AuAg (R-3m), (10-10) surface, 4.2 Å film / revPBE (remark: doubtful: it includes the strain energy of another functional's geometry) / γ_surf 0.63 J/m2
W7Mo (Pm-3), Pb substituting for Mo, 12.5% Pb / PBEsol / N(E) within ~0.4 eV of E_F 0.513 states/eV per atom
La2CCl (R-3m) / PBEsol / unit-cell edge length a 3.813 Å / c 21.60 Å / calculated density 5.960 g cm⁻³ / average nearest-neighbor distance 2.739 Å / smallest interatomic separation 2.618 Å; vs measured: a = 3.878, c = 21.691 Å (diffraction)
In2PSb (R3m), Cd substituting for In (next to 1 P and 3 Sb), 1 in 14 / PBEsol / ΔE_sub 0.40 eV
Co2Mn2N (Cmmm), neutral Mn-on-Co antisite (MnCo), 25-atom cell / PBEsol (remark: doubtful) / N(E) within ~0.4 eV of E_F 0.828 states/eV per atom / spin polarisation in the vicinity of the Fermi level 15.47 % / total spin moment per cell 30.23 μ_B / largest local magnetic moment (spin contribution) 2.118 μ_B
ordered Sc0.6In0.4N (C2/m), neutral N self-interstitial (N_i), 30-atom cell / PBEsol / largest displacement of a host atom 0.632 Å
ZrN (Immm), under +3% of biaxial strain in the (110) plane / PBEsol / N(E) within ~0.4 eV of E_F 0.330 states/eV per atom
Ni6CoMn (P4/mmm), neutral Ni vacancy defect (VNi) (next to 4 Co and 8 Ni), 32-atom cell, from the pure elements / MACE-MPA-0 (machine-learned potential) / defect formation enthalpy ΔH_f 1.82 eV